DFT results

RhVS₃ (P2₁/c)
functional: r²SCAN+rVV10
maximum on-site magnetic moment: 1.53 Bohr magnetons
magnetization: 0.00 T
ferromagnetic stabilization energy relative to the lowest competing magnetic order: -36 meV per magnetic atom

Sc₃B (P6₃/mmc)
functional: DFT-r2SCAN
remark: the magnetic order is undecided
maximum on-site magnetic moment: 0.39 Bohr magnetons
magnetization: 0.17 T
spin polarization ratio at the Fermi energy (absolute value): 6 %
ferromagnetic stabilization energy relative to the lowest competing magnetic order: 5 meV per magnetic atom

Nb5Co4Ge (P1)
functional: DFT-r2SCAN
maximum on-site magnetic moment: 0.88 Bohr magnetons
magnetization: 0.00 T
spin polarization ratio at the Fermi energy (absolute value): 0.00 %
ferromagnetic stabilization energy relative to the lowest competing magnetic order: -78 meV per magnetic atom

CoNi₄Rh₆Be₄Al (P4/mmm)
functional: DFT-r2SCAN
remark: the magnetic order is undecided
maximum on-site magnetic moment: 2.06 Bohr magnetons
magnetization: 0.40 T
spin polarization ratio at the Fermi energy (absolute value): 41 %
ferromagnetic stabilization energy relative to the lowest competing magnetic order: 1 meV per magnetic atom

TiNb₃Se₆ (P6₃22)
functional: r²SCAN+rVV10
remark: the magnetic order is undecided
maximum on-site magnetic moment: 0.83 Bohr magnetons
magnetization: 0.06 T
spin polarization ratio at the Fermi energy (absolute value): 77 %
ferromagnetic stabilization energy relative to the lowest competing magnetic order: 2 meV per magnetic atom

AlCr₃S₄ (Pm3̄m)
functional: DFT-r2SCAN
maximum on-site magnetic moment: 3.56 Bohr magnetons
magnetization: 0.36 T
spin polarization ratio at the Fermi energy (absolute value): 26 %
ferromagnetic stabilization energy relative to the lowest competing magnetic order: -58 meV per magnetic atom

YVO₃ (P6₃mc)
functional: r²SCAN+U
remark: the magnetic order is undecided
maximum on-site magnetic moment: 1.48 Bohr magnetons
magnetization: 0.00 T
ferromagnetic stabilization energy relative to the lowest competing magnetic order: 0.0 meV per magnetic atom
measured: YVO3 (low-temperature perovskite phase (below 75 K), Pnma): ordered moment = 1.72 μB (single crystal, for V, neutron diffraction magnetic refinement)

BiV₅O₁₀ (P1)
functional: r²SCAN+U
maximum on-site magnetic moment: 1.40 Bohr magnetons
magnetization: 0.45 T
ferromagnetic stabilization energy relative to the lowest competing magnetic order: 4 meV per magnetic atom

Ni₄PdPt (Amm2)
functional: DFT-r2SCAN
maximum on-site magnetic moment: 0.95 Bohr magnetons
magnetization: 0.64 T
spin polarization ratio at the Fermi energy (absolute value): 77 %
ferromagnetic stabilization energy relative to the lowest competing magnetic order: 40 meV per magnetic atom

CaTi3O6 (Ia-3)
functional: DFT-r2SCAN
remark: the magnetic order is undecided
maximum on-site magnetic moment: 0.53 Bohr magnetons
magnetization: 0.00 T
ferromagnetic stabilization energy relative to the lowest competing magnetic order: -1 meV per magnetic atom

AgCuFeCrO4 (Pmm2)
functional: r²SCAN+U
maximum on-site magnetic moment: 3.97 Bohr magnetons
ferromagnetic stabilization energy relative to the lowest competing magnetic order: -30.2 meV per magnetic atom

Cs₃₆CrAg₁₇Bi₁₈ (P1̄)
functional: DFT-r2SCAN
remark: the magnetic order is undecided
maximum on-site magnetic moment: 4.15 Bohr magnetons
magnetization: 0.02 T
ferromagnetic stabilization energy relative to the lowest competing magnetic order: 0.0 meV per magnetic atom

Co₇Ge₃ (C2/m)
functional: DFT-r2SCAN
maximum on-site magnetic moment: 1.95 Bohr magnetons
magnetization: 1.01 T
spin polarization ratio at the Fermi energy (absolute value): 34 %
ferromagnetic stabilization energy relative to the lowest competing magnetic order: 39 meV per magnetic atom

AgFeGeO₄ (I4̄)
functional: r²SCAN+U
maximum on-site magnetic moment: 3.80 Bohr magnetons
magnetization: 0.00 T
ferromagnetic stabilization energy relative to the lowest competing magnetic order: -4 meV per magnetic atom

Ti₄MnInGa₂ (P4/mmm)
functional: DFT-r2SCAN
maximum on-site magnetic moment: 3.61 Bohr magnetons
magnetization: 0.05 T
spin polarization ratio at the Fermi energy (absolute value): 45 %
ferromagnetic stabilization energy relative to the lowest competing magnetic order: 20 meV per magnetic atom

Ba₂Ti₂O₅ (P4/mmm)
functional: DFT-r2SCAN
maximum on-site magnetic moment: 0.32 Bohr magnetons
magnetization: 0.00 T
spin polarization ratio at the Fermi energy (absolute value): 0.00 %
ferromagnetic stabilization energy relative to the lowest competing magnetic order: -14 meV per magnetic atom

Sc₅Co₄Pd₆Al₄Sb (I4̄)
functional: DFT-r2SCAN
maximum on-site magnetic moment: 1.59 Bohr magnetons
magnetization: 0.00 T
spin polarization ratio at the Fermi energy (absolute value): 0.00 %
ferromagnetic stabilization energy relative to the lowest competing magnetic order: -14 meV per magnetic atom

AgRuTaO₅ (P2/m)
functional: DFT-r2SCAN
maximum on-site magnetic moment: 1.04 Bohr magnetons
magnetization: 0.00 T
spin polarization ratio at the Fermi energy (absolute value): 0.00 %
ferromagnetic stabilization energy relative to the lowest competing magnetic order: -48 meV per magnetic atom

LaNi₂O₃(NO₂) (I4̄2m)
functional: r²SCAN+U
maximum on-site magnetic moment: 1.63 Bohr magnetons
magnetization: 0.00 T
ferromagnetic stabilization energy relative to the lowest competing magnetic order: -61 meV per magnetic atom

MnGa(AsO₄)₂ (C2)
functional: DFT-HSE06
maximum on-site magnetic moment: 3.20 Bohr magnetons
magnetization: 0.25 T
ferromagnetic stabilization energy relative to the lowest competing magnetic order: 0.0 meV per magnetic atom

LiFeSe2 (P42/mcm)
functional: r²SCAN+rVV10
maximum on-site magnetic moment: 3.43 Bohr magnetons
magnetization: 0.00 T
ferromagnetic stabilization energy relative to the lowest competing magnetic order: -380 meV per magnetic atom

BaNi₂TiO₆ (Cm)
functional: r²SCAN+U
maximum on-site magnetic moment: 1.69 Bohr magnetons
magnetization: 0.05 T
spin polarization ratio at the Fermi energy (absolute value): 100 %
ferromagnetic stabilization energy relative to the lowest competing magnetic order: -41 meV per magnetic atom

YCoC (P4₂/mmc)
functional: DFT-r2SCAN
maximum on-site magnetic moment: 1.38 Bohr magnetons
magnetization: 0.00 T
spin polarization ratio at the Fermi energy (absolute value): 0.00 %
ferromagnetic stabilization energy relative to the lowest competing magnetic order: -67 meV per magnetic atom

Ru₃Te₅ (Cmc2₁)
functional: r²SCAN+rVV10
remark: the magnetic order is undecided
maximum on-site magnetic moment: 0.42 Bohr magnetons
magnetization: 0.01 T
spin polarization ratio at the Fermi energy (absolute value): 13 %
ferromagnetic stabilization energy relative to the lowest competing magnetic order: 1 meV per magnetic atom